Simulation summary

## trigonal RhSF (#156)
HSE06 hybrid DFT results
calculated band gap: 2.05 eV

## tetragonal YMnSi (#129)
r2SCAN meta-GGA results
absorption of a small sphere in water (400 to 700 nm): 15 μm²/μm³
absorption of a small sphere in water (700 to 1350 nm): 4.4 μm²/μm³

## orthorhombic Ba₃P₃O₁₀Cl (#29)
r2SCAN meta-GGA results
volume: 16.7 Å³ per atom
measured: volume = 16.64 Å³/atom (293 K, diffraction)

## orthorhombic Fe₂CuGe₂ (#51)
r2SCAN meta-GGA results
log moment slope with log volume: 1.74
hydrostatic bulk modulus: 118 GPa

## LaSc4Se6 (Cmcm)
r2SCAN meta-GGA results
energy of formation: -1.99 eV per atom

## monoclinic GaUI₆ (#12)
HSE06 hybrid DFT results
calculated band gap: 0.08 eV

## Sc5Al2 (R-3m)
r2SCAN meta-GGA results
electrons per atom (filled shells, Sc 3d): 1.9
band centre from the Fermi level (filled shells, Sc 3d): -1.19 eV
electrons per atom (filled shells, Al 3p): 2.7
band centre from the Fermi level (filled shells, Al 3p): -2.04 eV

## rhombohedral CaMg₂Au₄Al (#166)
r2SCAN meta-GGA results
wavelength (dip in reflectance): 550 nm
reflectance (dip in reflectance): 66 %

## tetragonal SrLa₂Bi₉ (#123)
r²SCAN+rVV10 results
shear modulus: 15.9 GPa
Young's modulus: 43.4 GPa
Poisson ratio: 0.37
density: 10 g/cm³
hydrostatic bulk modulus: 54.6 GPa
universal anisotropy index: 1.3

## YSc2Zr3N6 (C2/m)
r2SCAN meta-GGA results
electrons per atom (filled shells, Y 4d): 1.7
band centre from the Fermi level (filled shells, Y 4d): -4.14 eV
electrons per atom (filled shells, Sc 3d): 1.5
band centre from the Fermi level (filled shells, Sc 3d): -3.88 eV
electrons per atom (filled shells, Zr 4d): 2.3
band centre from the Fermi level (filled shells, Zr 4d): -4.33 eV

## tetragonal Mg₃₀MnVO₃₂ (#123)
r²SCAN+U results
site moments (Mn): 4.20 μB
site moments (V): -2.23 μB

## Ag6Al5 (P1)
r2SCAN meta-GGA results
resistivity times mean free path along worst axis: 16.5 ×10⁻¹⁶ Ω m²

## tetragonal Y₂NiAuC (#123)
r2SCAN meta-GGA results
unscreened plasma energy of free electrons: 4.60 eV
least unscreened plasma energy over polarisations: 3.98 eV
lowest plasmon: 12.78 eV
plasmonic quality −ε1/ε2 at 633 nm: 0.13
sunlight absorbed by an opaque piece: 45 %
daylight through a 10 nm film: 36 %

## triclinic KCu₂TiCl₈ (#2)
r²SCAN+U+rVV10 results
electron mass (at 12° from c): 4.3 m_e
electron mass (at 13° from a): 6.8 m_e
electron mass (at 15° from the normal to the ac plane): 12 m_e

## monoclinic KBaCuBr₄ (#11)
HSE06 hybrid DFT results
calculated band gap: 3.96 eV

## monoclinic C₇H₅N (#7)
r²SCAN+rVV10 results
field gradient Vzz (N): -9.59 ×10²¹ V/m²
field gradient's asymmetry (N): 0.33
quadrupole coupling size (N): 4.74 MHz
highest NQR line (N): 3.94 MHz